Simulation summary

tetragonal Pt3Al [P4/mbm], palladium substituting for platinum (site 1 of 3), sublattice concentration 1/24 / LAK (remark: doubtful: it includes the strain energy of another functional's geometry) / ΔE_sub: 0.2 eV
cubic Laves phase MgCu2 / DFT (PBE) / mean density of states in a window of roughly ±0.4 eV centred on E_F: 0.411 states/eV per atom
Sc5Ta5Ge6 [Pm] / DFT (r2SCAN) / lattice parameter a: 7.754 Å / unit-cell parameter b: 5.432 Å / lattice constant c: 7.775 Å
Li2TaNbO6 [R3], Mo substituting for Ta, 1 in 4 / DFT (PBE) / net spin magnetisation per cell: 0.998 μ_B / largest single-site spin moment (m_max): 0.637 μ_B
MgAl2H8 [P-3m1], 2D sheet, 2L / PBE+D3(BJ) (remark: doubtful) / average interlayer distance d: 5.813 Å
Sc3InN4 [Cmmm], carbon substituting for nitrogen (next to 1 In and 5 Sc), 6.25% C-doped / DFT (PBEsol) / lattice parameter a: 6.380 Å / unit-cell parameter b: 9.075 Å / lattice constant c: 3.213 Å / average nearest-neighbor distance at the 6-coordinate dopant site: 2.274 Å / atomic volume change ΔΩ/Ω_0: 0.659 %
2H-WTe2 [P63/mmc], sheet, 3 layers / optB88-vdW (remark: doubtful) / directionally averaged hole effective mass (harmonic mean): 0.432 m0
2H-SnS2 [P-3m1], 2D sheet, 2L / PBE+D3(BJ) (remark: doubtful: differences from other cells or methods may come from unequal k-meshes, smearings or other settings) / electron effective mass m*: 0.39 m0
Ga2NAs(11-20) surface [R3m], film 7.1 angstroms in thickness / DFT (PBE) / surface formation energy: 0.2 J m⁻²
Fe2CoPd [P4/mmm] / EAM (force field) / G_Hill: 38.47 GPa / Hill-averaged Young's modulus: 106.7 GPa / elastic stiffness c11: 223.9 GPa / elastic stiffness c12: 127.2 GPa / elastic stiffness c13: 158.8 GPa / elastic stiffness c33: 152.1 GPa
Nb2AlC MAX phase [P63/mmc], (10-10) surface, 8.0 Å film / DFT (PBEsol) / surface formation energy: 3.1 J m⁻²
rutile MnF2 [P42/mnm], neutral interstitial lithium atom, 24-atom cell, Mn-rich growth conditions / DFT (PBE) / E_form: 0.3 eV
SiC [Imm2], neutral carbon vacancy (site 2 of 3), 30-atom cell, Si-rich growth conditions / PBE+D3(BJ) (remark: doubtful: it includes the strain energy of another functional's geometry) / E_form: 2.6 eV
LaAgO2 [P63/mmc] / HSEsol / theoretical minimum direct band gap: 4.252 eV
3R-NbS2 [R3m], 2D sheet, 2L / PBE+D3(BJ) / cleavage energy: 0.6 J m⁻²
Mg2SSe [P3m1], P substituting for Se (site 1 of 2), 1 in 8 / SevenNet-l3i5 (machine-learned potential) / ΔE_sub: 2.1 eV
gamma-MgH2, neutral hydrogen vacancy, supercell of 24 atoms / DFT (PBEsol) (remark: doubtful) / net spin magnetisation per cell: 0.000 μ_B / largest single-site spin moment (m_max): 0.000 μ_B
LaAu2Si2 [I4/mmm] / DFT (PBE) / cell volume per atom: 20 Å^3/atom; vs lab value: volume 19.15 Å³/atom (diffraction)
CdZnS2, (11-20) thin film, approximately 8 Å thick, indexed in the ordered unit cell, with O on the outermost S sites / HSE06@PBE / theoretical minimum direct band gap: 2.963 eV
TaNbCN [Pmm2], neutral O interstitial, 32-atom cell, from the pure elements / DFT (PBE) / E_form: 0.0 eV
Rh, neutral interstitial hydrogen atom, 27 atoms per supercell, pure elements as reference / DFT (PBEsol) / E_form: 0.1 eV
InAlN2 [P3m1], neutral aluminum vacancy, supercell of 36 atoms / DFT (r2SCAN) / net spin magnetisation per cell: 3 μ_B / largest single-site spin moment (m_max): 0.504 μ_B
LaAlTe3 [I-4m2] / DFT (PBEsol) / formation energy: -0.8 eV/atom
Mg2GeO4 [Fd-3m], neutral magnesium vacancy, 28 atoms per supercell, pure elements as reference / DFT (r2SCAN) / E_form: 9.5 eV